Simulation summary

r2SCAN+rVV10 run on hexagonal Ta2NbN3 (space group P-6m2, No. 187) finished: DOS within ~0.2 eV of EF = 0.038 states/eV per atom
rev-vdW-DF2 run on trigonal Nb2ZrC3 (space group P-3m1, No. 164) finished: DOS within ~0.2 eV of EF = 0.313 states/eV per atom
GGA-PBE run on hexagonal W2MoN3 (space group P-6m2, No. 187) finished: DOS within ~0.2 eV of EF = 0.567 states/eV per atom
GGA-PBEsol run on tetragonal MoTaW2 (space group P4/mmm, No. 123) finished: DOS within ~0.2 eV of EF = 0.379 states/eV per atom, ⟨vF⟩ = 7.887 10⁵ m/s, shear modulus (VRH average) = 127.2 GPa, Young's modulus (Voigt–Reuss–Hill average) = 331.9 GPa, single-crystal elastic constant C11 = 447.5 GPa, single-crystal elastic constant C12 = 222.6 GPa
LDA run on NiAs-type SnCu, under uniaxial strain of -1% in the [0001] direction finished: DOS within ~0.2 eV of EF = 0.315 states/eV per atom, ⟨vF⟩ = 11.77 10⁵ m/s, energy difference ΔE with respect to the unstrained lattice = 0.948 meV per atom
RPBE run on Al (aluminium), (110) biaxial strain, ε = +1% finished: DOS within ~0.2 eV of EF = 0.412 states/eV per atom, ⟨vF⟩ = 14.52 10⁵ m/s, Drude plasma energy ħω_p averaged over directions = 12.45 eV, ρ0λ averaged over transport directions = 5.064 10⁻¹⁶ Ω m²; vs experiment: unstrained Al (Fm-3m): plasma energy = 14.8 eV, product of resistivity and mean free path = 7.6 10⁻¹⁶ Ω m² (single crystal, by Fuchs' model, residual resistivity against thickness)
GGA-PBE run on LaPb3 (space group Pm-3m) finished: DOS within ~0.2 eV of EF = 0.693 states/eV per atom
WC run on zinc-blende Sn0.5Ge0.5, (001) biaxial strain, ε = -1.5% finished: DOS within ~0.2 eV of EF = 0.045 states/eV per atom, energy difference ΔE with respect to the unstrained lattice = 3.547 meV per atom, mean in-plane stress (negative in compression) = -1.330 GPa
LDA (VWN) run on rock-salt scandium monoselenide (space group Fm-3m, No. 225) finished: DOS within ~0.2 eV of EF = 0.592 states/eV per atom, ⟨vF⟩ = 6.700 10⁵ m/s
r²SCAN run on L12 YIn3, (001) biaxial strain, ε = +1% finished: DOS within ~0.2 eV of EF = 0.421 states/eV per atom, ⟨vF⟩ = 7.601 10⁵ m/s, Drude plasma energy ħω_p averaged over directions = 6.437 eV, Drude ħω_p (ab-plane component) = 6.295 eV, Drude plasma energy ħω_p along the c axis = 6.713 eV, ρ0λ averaged over transport directions = 11.48 10⁻¹⁶ Ω m²
r²SCAN run on Ni2Ga3 (space group P-3m1), +1% biaxial strain in the (0001) plane finished: DOS within ~0.2 eV of EF = 0.266 states/eV per atom, Drude plasma energy ħω_p averaged over directions = 5.470 eV, Drude ħω_p (ab-plane component) = 5.858 eV, Drude plasma energy ħω_p along the c axis = 4.596 eV, ρ0λ averaged over transport directions = 13.51 10⁻¹⁶ Ω m², (ρλ)_ab = 11.91 10⁻¹⁶ Ω m²
r²SCAN run on rhombohedral Hf2CO (space group R-3m, No. 166) finished: DOS within ~0.2 eV of EF = 0.248 states/eV per atom, ⟨vF⟩ = 7.441 10⁵ m/s, Drude plasma energy ħω_p averaged over directions = 6.175 eV, Drude ħω_p (ab-plane component) = 7.085 eV, Drude plasma energy ħω_p along the c axis = 3.742 eV, ρ0λ averaged over transport directions = 12.02 10⁻¹⁶ Ω m²
r²SCAN run on D022 NbNi3 finished: DOS within ~0.2 eV of EF = 0.387 states/eV per atom, ⟨vF⟩ = 4.297 10⁵ m/s
r²SCAN run on body-centered cubic elemental rubidium finished: DOS within ~0.2 eV of EF = 0.826 states/eV per atom, ⟨vF⟩ = 8.178 10⁵ m/s, Drude plasma energy ħω_p averaged over directions = 3.826 eV, ρ0λ averaged over transport directions = 26.38 10⁻¹⁶ Ω m²; vs experiment: plasma energy = 3.65 eV (from optical plasma edge, core polarisation neglected)
GGA-PBEsol run on A15 V3Si (space group Pm-3n) finished: DOS within ~0.2 eV of EF = 1.483 states/eV per atom, shear modulus (VRH average) = 34.93 GPa, Young's modulus (Voigt–Reuss–Hill average) = 99.24 GPa, single-crystal elastic constant C11 = 231.0 GPa, single-crystal elastic constant C12 = 197.2 GPa, single-crystal elastic constant C44 = 56.49 GPa; vs experiment: Young's modulus = 213 GPa (ultrasonic), C11 = 233.6 GPa (single crystal, 77 K, ultrasonic), C12 = 151 GPa (single crystal, 77 K, ultrasonic), C44 = 80.9 GPa (300 K)
LDA run on trigonal NbSiC2 (space group P3m1, No. 156) (remark: doubtful: the average over energy may be far from the value at the Fermi level itself, and can even change the other way) finished: DOS within ~0.2 eV of EF = 0.593 states/eV per atom
GGA-PBEsol run on rhombohedral Ir3Sn2S2 (space group R-3m, No. 166) finished: DOS within ~0.2 eV of EF = 0.352 states/eV per atom, shear modulus (VRH average) = 66.11 GPa, Young's modulus (Voigt–Reuss–Hill average) = 170.5 GPa, single-crystal elastic constant C11 = 236.9 GPa, single-crystal elastic constant C12 = 102.4 GPa, single-crystal elastic constant C13 = 75.57 GPa
GGA-PBEsol run on TiNi2Sn (space group Fm-3m) finished: DOS within ~0.2 eV of EF = 0.651 states/eV per atom, ⟨vF⟩ = 3.051 10⁵ m/s, shear modulus (VRH average) = 41.72 GPa, Young's modulus (Voigt–Reuss–Hill average) = 115.9 GPa, single-crystal elastic constant C11 = 194.8 GPa, single-crystal elastic constant C12 = 164.0 GPa
LDA run on cubic VH2 (vanadium dihydride) (space group Fm-3m, No. 225), at the lattice parameters of NbH2 finished: DOS within ~0.2 eV of EF = 0.631 states/eV per atom, ⟨vF⟩ = 2.745 10⁵ m/s, maximum local spin moment = 0.000 Bohr magnetons
r²SCAN run on cubic TaAl (space group Pm-3m, No. 221) finished: DOS within ~0.2 eV of EF = 0.930 states/eV per atom, Drude plasma energy ħω_p averaged over directions = 6.386 eV, ρ0λ averaged over transport directions = 6.996 10⁻¹⁶ Ω m²
GGA-PBEsol run on W (wolfram) finished: DOS within ~0.2 eV of EF = 0.463 states/eV per atom, ⟨vF⟩ = 8.253 10⁵ m/s, Drude plasma energy ħω_p averaged over directions = 7.821 eV, ρ0λ averaged over transport directions = 7.885 10⁻¹⁶ Ω m²; vs experiment: plasma energy = 7 eV (infrared surface-wave interferometry); W (Im-3m): product of resistivity and mean free path = 10.1 10⁻¹⁶ Ω m² (film, by Fuchs' model, Fuchs-Sondheimer fit of resistivity against thickness)
PBE+rVV10L run on D022 NbPd3 (space group I4/mmm) finished: DOS within ~0.2 eV of EF = 0.483 states/eV per atom, ⟨vF⟩ = 4.468 10⁵ m/s
GGA-PBEsol run on hexagonal LaGa2 (space group P6/mmm, No. 191) finished: DOS within ~0.2 eV of EF = 0.566 states/eV per atom, ⟨vF⟩ = 4.481 10⁵ m/s, shear modulus (VRH average) = 56.40 GPa, Young's modulus (Voigt–Reuss–Hill average) = 134.8 GPa, single-crystal elastic constant C11 = 164.9 GPa, single-crystal elastic constant C12 = 41.30 GPa
GGA-PBEsol run on cubic MgCNi3 (space group Pm-3m, No. 221) finished: DOS within ~0.2 eV of EF = 0.863 states/eV per atom, Drude plasma energy ħω_p averaged over directions = 3.365 eV, ρ0λ averaged over transport directions = 11.12 10⁻¹⁶ Ω m²; vs experiment: plasma energy = 2.11 eV (polycrystal, 300 K, Drude-Lorentz fit to infrared conductivity)